First-principles data

When YMn4Sn8 [I4/mmm] is calculated with PBE, the total magnetic moment per atom is 0.00 μ_B/atom.

We ran r2SCAN on Cr2 O7 Pb4 [Cmce] and found that its total magnetic moment per atom is 0.00 μ_B/atom.

We ran RPBE on Al1 Co2 Ni1 [I4/mmm] ([100]–[001] shear strain: +2.25%) and found that its total magnetic moment per atom is 0.73 μ_B/atom.

We ran r2SCAN+rVV10 on Ba1 Eu1 Si4 [P3̄m1] and found that its total magnetic moment per atom is 1.15 μ_B/atom.

We ran PBEsol on HfV3O8 [Cmmm] and found that its total magnetic moment per atom is 0.25 μ_B/atom.

When NaFe5Ta4O18 [Cm] is calculated with PBE+U, the total magnetic moment per atom is 0.18 μ_B/atom.

We ran PBE+D3(BJ) on BiVSe4 [P-6m2] and found that its total magnetic moment per atom is 0.17 μ_B/atom.

When Fe2 Ni5 [R3̄m] (ε_biax = -0.75% in the (112̄0) plane) is calculated with r2SCAN, the total magnetic moment per atom is 1.29 μ_B/atom.

When Co1 Pd3 [Pm3̄m] is calculated with PBE, the total magnetic moment per atom is 0.80 μ_B/atom. Experiment gives Co1 Pd3 (alloy, Fm-3m) a saturation moment per atom of 0.85 μB (magnetic induction).

When As1 Ti1 [P6₃/mmc] is calculated with r2SCAN, the total magnetic moment per atom is 0.25 μ_B/atom.

We ran PBE on B2 TiCo [Pm-3m] and found that its total magnetic moment per atom is 0.42 μ_B/atom.

When Fe1 Nb1 O4 [Cmmm] is calculated with PW91 (remark: not the ground state), the total magnetic moment per atom is 0.81 μ_B/atom.

When Bi1 Cl2 Pr1 Te2 [P4mm] (uniaxially strained by +1% along [110]) is calculated with PBE+D3, the total magnetic moment per atom is 0.33 μ_B/atom.

When Co2 Ir1 [P3̄m1] (ε_biax = +1.6% in the (0001) plane, all other strains zero) is calculated with LDA, the total magnetic moment per atom is 1.03 μ_B/atom.

When Co1 Fe1 Ni1 Pd1 [Pmmm] is calculated with PBEsol, the total magnetic moment per atom is 1.39 μ_B/atom. As measured, Fe0.25Co0.25Ni0.25Pd0.25 (alloy, Fm-3m) has a saturation moment per atom of 1.458 μB (50 K, isothermal magnetization curve).

We ran LAK on GdAgS2 [R3m] (-3.6% biaxial strain in the (0001) plane) and found that its total magnetic moment per atom is 1.75 μ_B/atom.

When Co6 Ni5 Ru3 [P3m1] is calculated with PBE, the total magnetic moment per atom is 0.72 μ_B/atom.

When Fe1 Pd4 Pt3 [I4/mmm] (at the lattice parameters of Ni₄FePt₃) is calculated with PBEsol, the total magnetic moment per atom is 0.54 μ_B/atom.

We ran r2SCAN on Gd1 Ge2 Ru2 [I4/mmm] (at the lattice parameters of GdFe₂Ge₂) (remark: doubtful) and found that its total magnetic moment per atom is 1.45 μ_B/atom. When unstrained Gd1 Ge2 Ru2 (I4/mmm) is measured, the saturation moment per atom is 1.4 μB (in a saturating field, 2 K, vibrating-sample magnetometry).

We ran r2SCAN on Co1 Mn1 O6 Y2 [P6̄m2] (remark: not the ground state) and found that its total magnetic moment per atom is 0.78 μ_B/atom.

We ran vdW-DF on Fe2 O1 S1 [R3̄m] (remark: not the ground state) and found that its total magnetic moment per atom is 1.90 μ_B/atom.

We ran PBEsol on Cl1 Li1 N1 V1 [P6̄m2] (at the lattice parameters of LiNbNCl) and found that its total magnetic moment per atom is 0.20 μ_B/atom.

When Ga1 Mn3 N1 [Pm3̄m] is calculated with LDA, the total magnetic moment per atom is 0.51 μ_B/atom.

When NiMn2SnO6 [R3] (+3% biaxial strain in the (0001) plane) is calculated with WC, the total magnetic moment per atom is 0.60 μ_B/atom.